| Crystal | Space group | Case | Method | Remark | Result | observed |
|---|---|---|---|---|---|---|
| β-HgS | F-43m | (110) surface, 6.3 Å film | GGA-PBEsol | - | surface energy 0.27 J/m² | - |
| NiAl<sub>2</sub> | - | (001)-oriented slab, approximately 12 Å in thickness, {001}-oriented with respect to the parent tetragonal axes | GGA-PBEsol | - | work function 4.13 eV | - |
| (100) monoclinic CaMgH<sub>4</sub> surface | P2<sub>1</sub>/m, No. 11 | film thickness 17.3 Å | SCAN | doubtful: it includes the strain energy of another functional's geometry | surface energy 0.83 J/m² | - |
| In2Ga2SSe3 | Cm | sheet, 2 layers | r²SCAN | doubtful | electron affinity 4.65 eV | - |
| monoclinic RuNiSi<sub>2</sub> | P2<sub>1</sub>, No. 4 | Ir substituting for Ru, doped with 25% iridium | r²SCAN | - | lattice constant a 4.556 Å; lattice constant b 4.624 Å; lattice constant c 4.570 Å; mean distance from the doped site to its 13 nearest neighbours 2.648 Å; change in volume per atom 0.325 % | - |
| corundum-type Ti2O3 | R-3c | (0001) surface, 9.3 Å film | GGA-PBE | - | calculated band gap 0.00 eV | bulk Ti2O3 (corundum, R-3c): band gap 0.2 eV (optical conductivity) |
| tetragonal HfSiO<sub>4</sub> (hafnium orthosilicate) | I-4m2, No. 119 | B substituting for Si, ε<sub>biaxial</sub> = +1%, strain plane (001) in the ordered-cell basis, doping level 1/4 | GGA-PBE | - | lattice constant a 5.888 Å; lattice constant c 7.932 Å; mean distance from the doped site to its 4 nearest neighbours 1.467 Å; change in volume per atom -3.744 % | - |
| 3R-molybdenum diselenide | - | two-dimensional structure, layer count 2 | HSE | - | calculated band gap 1.64 eV | MoSe2 (3-layer polytype, R3m): optical gap 1.4 eV (nanostructure, 2 layers, 4 K, photoluminescence) |
| (010) monoclinic GeSiC surface | C2/m, No. 12 | film thickness 3.4 Å | GGA-PBE | - | mean distance to the nearest neighbour 1.841 Å; distance between the film's outermost nuclei 3.362 Å; shortest distance between two atoms 1.273 Å | - |
| tetragonal CuSnO<sub>2</sub> | P4mm, No. 99 | two-dimensional structure, 1L | revPBE+D3(BJ) | doubtful | work function 4.66 eV | - |
| SrAg4AsSb | R3m | neutral Sr vacancy, 28-atom cell, from the pure elements | GGA-PBEsol | - | formation energy 3.30 eV | - |
| triclinic ordered Hf<sub>0.5</sub>Ti<sub>0.5</sub>Cl<sub>4</sub> | P-1, No. 2 | - | SevenNet-0+D3(BJ) (machine-learned potential) | - | bulk modulus 13 GPa | - |
| hexagonal Pt<sub>6</sub>GeGaSi | P-6, No. 174 | - | DFT-LDA | doubtful: it includes the strain energy of another functional's geometry | formation energy -0.50 eV per atom | - |
| 3C-aluminum nitride | - | neutral H at an interstitial site, 32-atom simulation cell | DFT-LDA | doubtful | net spin moment of the cell 0.000 μB; largest spin moment on one atom 0.000 μB | - |
| (001) monoclinic Rh<sub>2</sub>Al<sub>9</sub> surface | P2<sub>1</sub>/c, No. 14 | film thickness 8.6 Å | DFT-LDA | - | calculated band gap 0.00 eV | - |
| Pd2Pt2Cd8Mg3Zn | Fmm2 | - | r²SCAN | doubtful: it includes the strain energy of another functional's geometry | formation energy -0.26 eV per atom | - |
| (100) tetragonal lanthanum oxychloride surface | - | film thickness 8.3 Å | WC | doubtful: it includes the strain energy of another functional's geometry | surface energy 0.77 J/m² | - |
| (010) orthorhombic Fe<sub>4</sub>Ni surface | Fmmm, No. 69 | film thickness 4.0 Å | GGA-PBE | - | magnetic moment 2.34 μB per atom | - |
| double perovskite Ba<sub>2</sub>ScNbO<sub>6</sub> | - | La substituting for Ba, 1 out of 6 | WC | doubtful: it includes the strain energy of another functional's geometry | substitution energy 0.22 eV | - |
| rhombohedral PbCdSeTe | R3m, No. 160 | - | r²SCAN | - | lattice constant a 4.330 Å; lattice constant c 21.20 Å | - |
| (10-10) wurtzite lithium chloride surface | - | film thickness 10.2 Å | PBE+D3(BJ) | - | surface energy 0.38 J/m² | - |
| trigonal ordered PtS<sub>0.5</sub>Se<sub>1.5</sub> | P3m1, No. 156 | Sb substituting for Se (site 3 of 3), doped with 16.7% antimony | r2SCAN+SOC | - | density of states within about 0.4 eV of the Fermi level 0.239 states/eV per atom | - |
| chalcopyrite copper gallium selenide | - | neutral missing Cu atom, 32-atom cell, chemical potentials of the pure elements | MACE-MPA-0 (machine-learned potential) | - | formation energy 0.20 eV | - |
| tetragonal NiCo<sub>2</sub>S<sub>4</sub> (nickel cobalt sulfide) | I4<sub>1</sub>/amd, No. 141 | neutral missing Co atom, 28-atom simulation cell | GGA-PBE | - | mean outward shift of the defect site's first shell of neighbours 0.055 Å; largest shift of a host atom 0.092 Å | - |